Computed values

Compound, Symmetry, Case, expt., Theory, Remark, Result
H2Cd2O3, -, free-standing 2D crystal, -, DFT-PBEsol, -, ionization potential 3.72 eV
NbMo5(010) surface, C2/m, film thickness 6.7 Å, -, WC, -, work function 4.38 eV
rhombohedral SmOF(0001) surface, -, film thickness 12.8 Å, -, r²SCAN+SOC, -, magnetic moment 1.66 μB/atom
Nb, Fd-3m, -, "Nb (phase not stated): band gap 0 eV (a metal, no gap)", DFT-HSE06, -, calculated band gap 0.00 eV
Ti3Se(010) surface, Cmcm, film thickness 4.7 Å, -, DFT-PBEsol, -, density of states within about 0.2 eV of the Fermi level 1.163 states/eV per atom
W5Ag3, Immm, -, -, r²SCAN+SOC, -, formation energy 0.70 eV/atom
RhPd4Zn5(101) surface, P4/mmm, film thickness 11.9 Å, -, DFT (LDA), -, density of states within about 0.2 eV of the Fermi level 0.341 states/eV per atom
Hf2Ta4NbC7, I4mm, -, -, vdW-DF-cx, doubtful: it includes the strain energy of another functional's geometry, formation energy -0.84 eV/atom
Nb5S4, I4/m, -, -, DFT-HSE06, -, calculated band gap 0.00 eV
In3Al3N5P, Cm, "Si substitutional on Al (Si_Al) (site 2 of 3), 1-in-9 replacement", -, DFT-HSE06, -, calculated gap between filled and empty levels 0.000 eV
Mg3Ga, R-3m, "neutral Mg vacancy (site 1 of 2), 32-atom cell", -, DFT-PBEsol, -, density of states within about 0.4 eV of the Fermi level 0.381 states/eV per atom
YScGa2O6, P-3, -, -, DFT-PBEsol, -, electron effective mass 0.40 m_e
Pb2GeBr6, P-31m, "free-standing 2D crystal, thickness of 2 layers", -, HSE03, -, electron affinity 3.94 eV
Al5P2Sb3, R3m, "neutral P vacancy defect (Vac_P) (site 2 of 2), 70-atom supercell, elemental reference states", -, DFT-r2SCAN, doubtful, formation energy 4.07 eV
Cr2TiZr2N5, R3m, -, -, DFT-HSE06, not the ground state, largest spin moment on one atom 2.371 μB
SrPdAuSi2, I-4m2, -, -, DFT-r2SCAN, -, lattice constant a 4.375 Å; lattice constant c 9.980 Å
Ca2Au3InGa4, P-4m2, -, -, DFT-PBEsol, -, density of states within about 0.4 eV of the Fermi level 0.381 states/eV per atom
CsVP2S7, C2, -, "a = 8.601, b = 9.518, c = 6.729 Å (single crystal, 293 K, single-crystal X-ray diffraction, on the paper's own axes)", DFT-HSE06, -, lattice constant a 8.629 Å; lattice constant b 9.733 Å; lattice constant c 7.143 Å
LaSAt, R-3m, "neutral At vacancy, 24-atom cell", -, DFT (LDA), "doubtful: the moment doesn't fit the electron count, so bands are partly filled on this k-mesh", net spin moment of the cell 0.607 μB; largest spin moment on one atom 0.062 μB
CaAu2Al, P63/mmc, "Ni substitutional on Au (Ni_Au), Ni doping level: 25%", -, r²SCAN+rVV10, -, density of states within about 0.4 eV of the Fermi level 0.462 states/eV per atom
orthorhombic AgInSe2(100) surface, -, film thickness 3.7 Å, "bulk AgInSe2 (chalcopyrite, I-42d): band gap 1.24 eV", optB88-vdW, -, calculated band gap 1.98 eV
Ca2AgIn, Fm-3m, -, -, v2-sregTM, -, density of states within about 0.2 eV of the Fermi level 0.634 states/eV per atom; mean Fermi velocity 6.535 10⁵ m/s
IrO2, P42/mnm, "Zn substitutional on Ir (Zn_Ir), 1-in-8 replacement", -, DFT-r2SCAN, -, density of states within about 0.4 eV of the Fermi level 0.468 states/eV per atom
Ba2Mg4Sn3Ge, P-4m2, "neutral Sn self-interstitial (Sn_i), supercell of 30 atoms", -, DFT-r2SCAN, -, largest shift of a host atom 1.570 Å